First-principles data

K2ZrMoO6 in P4/mmm, at a pressure of 8 GPa
functional: r2SCAN meta-GGA
unit cell dimension a: 3.985 angstrom
c-axis lattice parameter: 8.003 angstrom
ρ: 4.720 g/cc
avg. NN distance rNN: 2.109 angstrom
minimum first-shell distance around O: 1.837 angstrom
maximum first-shell O–neighbour separation r_max: 1.993 angstrom

Sc2YAl3O9 in Cmmm
functional: DFT (PBE)
unit cell dimension a: 5.193 angstrom
cell length b: 15.64 angstrom
c-axis lattice parameter: 3.671 angstrom
ρ: 4.496 g/cc
avg. NN distance rNN: 1.932 angstrom

VCoSi in Pnma, -3% equibiaxial strain in (100)
functional: DFT (PBE)
unit cell dimension a: 6.132 angstrom
cell length b: 3.456 angstrom
c-axis lattice parameter: 6.635 angstrom
ρ: 6.518 g/cc
avg. NN distance rNN: 2.299 angstrom
minimum first-shell distance around Co: 2.202 angstrom
observed: VCoSi (Pnma): a = 5.954, b = 3.596, c = 6.856 Å (293 K, diffraction, on the paper's own axes)

PtAu in R-3m, +0.8% equibiaxial strain in (0001)
functional: DFT (PBEsol)
unit cell dimension a: 2.840 angstrom
c-axis lattice parameter: 13.92 angstrom
ρ: 20.09 g/cc
avg. NN distance rNN: 2.840 angstrom
minimum first-shell distance around Au: 2.840 angstrom
maximum first-shell Au–neighbour separation r_max: 2.841 angstrom

PbZnTe2 in R3m
functional: DFT (PBEsol)
unit cell dimension a: 4.346 angstrom
c-axis lattice parameter: 26.04 angstrom
ρ: 6.171 g/cc
avg. NN distance rNN: 2.745 angstrom

Sr4AlTaO8 in C2/m
functional: DFT (PBE)
unit cell dimension a: 13.26 angstrom
cell length b: 3.949 angstrom
c-axis lattice parameter: 7.834 angstrom
ρ: 5.817 g/cc
avg. NN distance rNN: 2.121 angstrom
∠(a, c) of the conventional cell: 107.2 °

Ni2GeSi in Pmn21, -1.5% biaxial strain in the (001) plane
functional: DFT (PBE)
unit cell dimension a: 3.344 angstrom
cell length b: 5.261 angstrom
c-axis lattice parameter: 5.832 angstrom
ρ: 7.061 g/cc
avg. NN distance rNN: 2.315 angstrom
minimum first-shell distance around Ge: 2.355 angstrom

In2GaAsSb2 in P3m1, uniaxial [1-100] strain of +2%
functional: DFT (PBE)
unit cell dimension a: 4.551 angstrom
c-axis lattice parameter: 10.97 angstrom
ρ: 5.285 g/cc
avg. NN distance rNN: 2.698 angstrom
minimum first-shell distance around Sb: 2.687 angstrom
maximum first-shell Sb–neighbour separation r_max: 2.881 angstrom

Cd4CuGaO6 in P2/m, at a pressure of 3 GPa
functional: DFT (PBEsol)
unit cell dimension a: 5.524 angstrom
cell length b: 3.227 angstrom
c-axis lattice parameter: 7.918 angstrom
ρ: 7.995 g/cc
avg. NN distance rNN: 2.148 angstrom
minimum first-shell distance around Ga: 1.929 angstrom

ZrTaNb4N6 in C2/m
functional: r2SCAN meta-GGA
unit cell dimension a: 16.30 angstrom
cell length b: 3.132 angstrom
c-axis lattice parameter: 5.434 angstrom
ρ: 9.173 g/cc
avg. NN distance rNN: 2.196 angstrom
∠(a, c) of the conventional cell: 108.2 °

LaVO2S in P4/mmm
functional: DFT (PBEsol)
unit cell dimension a: 3.915 angstrom
c-axis lattice parameter: 4.606 angstrom
ρ: 5.972 g/cc
avg. NN distance rNN: 2.189 angstrom
minimum first-shell distance around V: 1.958 angstrom
maximum first-shell V–neighbour separation r_max: 1.958 angstrom

W6AlSiC4 in P-6m2, uniaxial [1-100] strain of +1%
functional: DFT (PBEsol)
unit cell dimension a: 3.086 angstrom
c-axis lattice parameter: 17.80 angstrom
ρ: 13.73 g/cc
avg. NN distance rNN: 2.219 angstrom
minimum first-shell distance around W: 2.091 angstrom
maximum first-shell W–neighbour separation r_max: 2.201 angstrom